DFT results

When VSbO5 (space group Amm2) (shear strain of +6.75% between the [001] and [010] directions) is calculated with PBE, the theoretical VBM–CBM gap is 0.6 eV.
We ran PBEsol on PdNi3Si4 (space group Pm) (-1.2% uniaxial strain along [001]) and found that its D(E) averaged from about 0.2 eV below to about 0.2 eV above EF is 0.251 states/eV per atom, its E_strain is 0.913 meV atom⁻¹ and its σ_uniaxial (tensile > 0) is -1.840 GPa.
We ran PBEsol on Ni2GeSi (space group Pmc21) (-1.5% uniaxial strain along [010], other dimensions held) and found that its average distance from each atom to its closest neighbor is 2.286 Å, its shortest center-to-vertex distance in the Si coordination polyhedron is 2.262 Å and its d_max from Si to its first coordination shell is 2.741 Å.
When Re4STe7 (space group P3m1) is calculated with LDA (remark: doubtful), the total magnetic moment per atom is 0.0 μ_B/atom.
We ran r2SCAN on perovskite KCoF3 (space group Pm-3m) (remark: doubtful) and found that its D(E) averaged from about 0.4 eV below to about 0.4 eV above EF is 0.770 states/eV per atom.
We ran LDA on ZrPbS (space group P4/nmm) (external pressure of 1 GPa) (remark: doubtful) and found that its D(EF) is 0.379 states/eV per atom.
We ran LDA on GaAl2NSb2 (space group Imm2) and found that its theoretical VBM–CBM gap is 0.0 eV.
When NbW2MoSi8 (space group Cmmm) is calculated with PBEsol, the length of lattice vector a is 4.545 Å, the b-axis lattice constant is 7.904 Å, the unit-cell edge length c is 9.088 Å, the mass density is 7.947 g/cm^3 and the average distance from each atom to its closest neighbor is 2.612 Å.
When CdS (hexagonal (greenockite)) at ambient pressure is measured, the band gap is 2.42 eV (direct). We ran PBE0 on CdS (cadmium sulfide) (space group P6_3/mmc) (external pressure of 3 GPa) and found that its theoretical VBM–CBM gap is 2.2 eV.
When CuMn2AsSe4 (space group Cm) is calculated with PBEsol, the total magnetic moment per atom is 0.0 μ_B/atom.
When Cd4HgS2Te3 (space group Cm) (-1% biaxial strain in the (100) plane) is calculated with HSE06@PBE, the theoretical VBM–CBM gap is 0.8 eV.
We ran PBE on ordered MgS0.5Se0.5 (space group P4/mmm) (uniaxial ε_[110] = +1.5%, ε⊥ = 0) (remark: without LO-TO splitting) and found that its top zone-centre optical mode is 268 1/cm.
When CuInBi (space group I4mm) is calculated with PET-OMAD-S (machine-learned potential) (remark: doubtful: it includes the strain energy of another functional's geometry), the formation enthalpy is 0.2 eV/atom.
When ordered KTa0.5Nb0.5O3 (space group P4/mmm) (shear strain of +1.8% between the [001] and [100] directions) is calculated with PBEsol, the theoretical minimum direct band gap is 1.938 eV.
When In2Al3N2As3 (space group R3m) is calculated with PBEsol, the formation enthalpy is -0.2 eV/atom.
In the lab, SiC (F-43m) at ambient pressure shows a volume of 10.35 Å³/atom (diffraction). When beta-silicon carbide (external pressure of 10 GPa) is calculated with PBE, the mean atomic volume is 10 Å³ per atom.
We ran rVV10 on ordered Hg0.5Zn0.5SnS2 (space group P4/nmm) and found that its mass density is 5.196 g/cm^3, its average distance from each atom to its closest neighbor is 2.605 Å, its length of lattice vector a is 4.981 Å, its unit-cell edge length c is 16.27 Å and its avg. NN distance at the S site (4 neighbors) is 2.667 Å.
We ran PBEsol on In5AlP4As2 (space group Cm) and found that its harmonic mean of the directional hole effective masses is 0.120 m₀, its GH is 32.28 GPa, its polycrystalline Young's modulus (Hill) is 83.25 GPa, its Poisson's ratio (Hill) is 0.289 and its empirically estimated Vickers hardness is 4.874 GPa.
We ran HSE06@PBE on SiGe2N4 (space group P2_1/m) (+0.5% biaxial strain parallel to (001)) and found that its theoretical minimum direct band gap is 4.463 eV.
We ran revPBE on GdYN2 (space group P-6m2) (external pressure of 5 GPa) and found that its total magnetic moment per atom is 1.8 μ_B/atom.
We ran PBE on CuFe7C2 (space group P4/mmm) (-1.5% biaxial strain parallel to (001)) (remark: doubtful: it includes the strain energy of another functional's geometry) and found that its E_strain is 40.03 meV atom⁻¹.
When Co3NiSi8 (space group Cmmm) (+4.5% uniaxial strain parallel to [100]) is calculated with PBE, the d_max from Co to its first coordination shell is 2.366 Å and the strain averaged over the two transverse directions is -1.175 %.
We ran PBEsol on ordered Ga0.2Al0.8P0.8As0.2 (space group R3m) (external pressure of 4 GPa) and found that its mean atomic volume is 20 Å³ per atom.
When Fe5Co6Pt (space group Pmmm) is calculated with PET-OMat-S (machine-learned potential), the mean atomic volume is 12 Å³ per atom.